DFT results

## NiCo2SiGe [P-6m2, hexagonal], pressurized to 12 GPa
r2SCAN results
a: 3.692 angstrom
unit-cell parameter c: 4.825 angstrom
crystal density: 8.084 g cm⁻³
⟨dNN⟩: 2.287 angstrom
minimum distance from Ge to its nearest neighbors: 2.413 angstrom
d_max from Ge to its first coordination shell: 2.441 angstrom

## Ga2AlP2As [Imm2, orthorhombic], ε_biax = +3% in the (010) plane
r2SCAN results
a: 4.026 angstrom
cell parameter along the b axis: 11.56 angstrom
unit-cell parameter c: 5.692 angstrom
crystal density: 3.803 g cm⁻³
⟨dNN⟩: 2.397 angstrom
minimum distance from As to its nearest neighbors: 2.470 angstrom

## Sr2PdGa3 [P-6m2, hexagonal]
r2SCAN results
a: 4.328 angstrom
unit-cell parameter c: 9.340 angstrom
crystal density: 5.380 g cm⁻³
⟨dNN⟩: 2.791 angstrom

## MgLaNi2P2 [P-3m1], -0.5% biaxial strain in the (11-20) plane
r2SCAN results
a: 3.962 angstrom
unit-cell parameter c: 6.992 angstrom
crystal density: 5.960 g cm⁻³
⟨dNN⟩: 2.471 angstrom
minimum distance from La to its nearest neighbors: 3.034 angstrom
d_max from La to its first coordination shell: 3.496 angstrom

## Bi4O7 [P-1, triclinic]
r2SCAN results
a: 6.766 angstrom
cell parameter along the b axis: 7.005 angstrom
unit-cell parameter c: 7.817 angstrom
crystal density: 9.158 g cm⁻³
⟨dNN⟩: 2.131 angstrom
minimum distance from Bi to its nearest neighbors: 2.061 angstrom
experiment: a = 6.725, b = 6.995, c = 7.796 Å (295 K, synchrotron and neutron powder diffraction, on the paper's own axes)

## BeAg2SiS4 [I-4]
r2SCAN results
a: 5.628 angstrom
unit-cell parameter c: 9.650 angstrom
crystal density: 4.140 g cm⁻³
⟨dNN⟩: 2.232 angstrom
avg. distance from Ag to its 4 NNs: 2.562 angstrom

## ruthenium
r2SCAN results
a: 2.706 angstrom
unit-cell parameter c: 4.272 angstrom
crystal density: 12.39 g cm⁻³
⟨dNN⟩: 2.646 angstrom
avg. distance from Ru to its 12 NNs: 2.676 angstrom
experiment: a = 2.71 Å (hcp), density 12.37 g/cm³ (hcp)

## BaNbP2O8 [C2/m, monoclinic], uniaxial [100] strain of +1.5%
r2SCAN results
a: 8.544 angstrom
cell parameter along the b axis: 5.300 angstrom
unit-cell parameter c: 7.848 angstrom
crystal density: 3.939 g cm⁻³
⟨dNN⟩: 1.673 angstrom
minimum distance from P to its nearest neighbors: 1.509 angstrom

## CaGe4O9 [C2]
r2SCAN results
a: 7.209 angstrom
cell parameter along the b axis: 11.12 angstrom
unit-cell parameter c: 4.715 angstrom
crystal density: 4.646 g cm⁻³
⟨dNN⟩: 1.803 angstrom
conventional unit cell angle β: 116.1 deg
experiment: CaGe4O9 (hexagonal): density 4.61 g/cm³

## CsRb2YI6 [R3, rhombohedral]
r2SCAN results
a: 9.026 angstrom
unit-cell parameter c: 23.10 angstrom
crystal density: 3.527 g cm⁻³
⟨dNN⟩: 3.244 angstrom

## V2MoO8 [Cmm2, orthorhombic], ε_biax = -1% in the (001) plane
r2SCAN results
a: 3.605 angstrom
cell parameter along the b axis: 18.95 angstrom
crystal density: 3.737 g cm⁻³
⟨dNN⟩: 1.712 angstrom
d_max from V to its first coordination shell: 1.997 angstrom
experiment: V2MoO8 (Cmm2): a = 3.62, b = 19.4, c = 4.13 Å (diffraction, on the paper's own axes)

## GeAs2Te4 [R-3m, rhombohedral]
r²SCAN+rVV10 results
a: 4.085 angstrom
unit-cell parameter c: 40.28 angstrom
crystal density: 6.271 g cm⁻³
⟨dNN⟩: 2.872 angstrom
minimum distance from As to its nearest neighbors: 2.828 angstrom
d_max from As to its first coordination shell: 2.999 angstrom
experiment: a = 4.083, c = 40.38 Å (trigonal), density 6.26 g/cm³ (trigonal, X-ray density)

## tungsten mononitride [Pm-3m, cubic]
r2SCAN results
a: 4.108 angstrom
crystal density: 14.21 g cm⁻³
⟨dNN⟩: 2.054 angstrom
experiment: WN (hexagonal, P-6m2): density 15940 kg/m³, or 15.94 g/cm³

## TaV3C4 [Pm-3m]
PBEsol results
a: 4.222 angstrom
crystal density: 8.425 g cm⁻³
⟨dNN⟩: 2.111 angstrom

## K3F2Br [Immm, orthorhombic], uniaxial [100] strain of +1.5%
r2SCAN results
a: 4.375 angstrom
cell parameter along the b axis: 5.223 angstrom
unit-cell parameter c: 13.33 angstrom
crystal density: 2.564 g cm⁻³
⟨dNN⟩: 2.704 angstrom
minimum distance from Br to its nearest neighbors: 3.407 angstrom

## zircon-type hafnium silicate, uniaxial [110] strain of -3%
r2SCAN results
a: 6.545 angstrom
unit-cell parameter c: 5.994 angstrom
crystal density: 7.008 g cm⁻³
⟨dNN⟩: 1.701 angstrom
minimum distance from O to its nearest neighbors: 1.621 angstrom
d_max from O to its first coordination shell: 1.621 angstrom
experiment: unstrained HfSiO4 (I41/amd): a = 6.572, c = 5.963 Å (diffraction); unstrained HfSiO4 (tetragonal, I41/amd): density 7 g/cm³ (298 K)

## Na2BiInTe4 [P2/m, monoclinic]
r2SCAN results
a: 7.609 angstrom
cell parameter along the b axis: 4.395 angstrom
unit-cell parameter c: 8.000 angstrom
crystal density: 5.757 g cm⁻³
⟨dNN⟩: 3.098 angstrom
conventional unit cell angle β: 108.4 deg

## KNaAg2C4N4 [P2/m]
PBEsol results
a: 6.824 angstrom
cell parameter along the b axis: 3.855 angstrom
unit-cell parameter c: 9.350 angstrom
crystal density: 2.635 g cm⁻³
⟨dNN⟩: 1.551 angstrom
conventional unit cell angle β: 102.0 deg

## SnS [Pnma], +1.2% uniaxial strain along [001]
PBEsol results
a: 11.09 angstrom
cell parameter along the b axis: 3.969 angstrom
unit-cell parameter c: 4.272 angstrom
crystal density: 5.325 g cm⁻³
⟨dNN⟩: 2.630 angstrom
minimum distance from S to its nearest neighbors: 2.630 angstrom
experiment: SnS (Pnma): a = 11.19, b = 3.98, c = 4.33 Å (295 K, synchrotron powder XRD, on the paper's own axes); unstrained SnS (GeS type, Pnma): density 5.19 g/cm³ (X-ray density, X-ray diffraction)

## hydrogen [I4/mmm, tetragonal], pressurized to 3 GPa
HSE06+D3 results
a: 2.741 angstrom
crystal density: 0.241 g cm⁻³
experiment: H2 (solid, P63/mmc) at ambient pressure: density 0.08671 g/cm³

## MgCdZnTe3 [P2, monoclinic]
HSE06 results
a: 4.385 angstrom
cell parameter along the b axis: 10.21 angstrom
unit-cell parameter c: 4.396 angstrom
crystal density: 5.569 g cm⁻³
⟨dNN⟩: 2.766 angstrom
avg. distance from Cd to its 4 NNs: 2.861 angstrom

## V7Pt [I4/mmm, tetragonal]
r2SCAN results
a: 4.220 angstrom
unit-cell parameter c: 11.98 angstrom
crystal density: 8.590 g cm⁻³
⟨dNN⟩: 2.553 angstrom

## Ta2CSe2 [C2/m, monoclinic]
r²SCAN+D3(BJ) results
a: 5.753 angstrom
cell parameter along the b axis: 3.318 angstrom
unit-cell parameter c: 9.252 angstrom
crystal density: 10.22 g cm⁻³
⟨dNN⟩: 2.381 angstrom
avg. distance from Ta to its 3 NNs: 2.235 angstrom

## PtSeTe [P-3m1, trigonal], uniaxial [1-100] strain of -0.75%
r²SCAN+D3(BJ) results
a: 3.883 angstrom
unit-cell parameter c: 10.27 angstrom
crystal density: 9.899 g cm⁻³
⟨dNN⟩: 2.606 angstrom
minimum distance from Te to its nearest neighbors: 2.661 angstrom
d_max from Te to its first coordination shell: 2.665 angstrom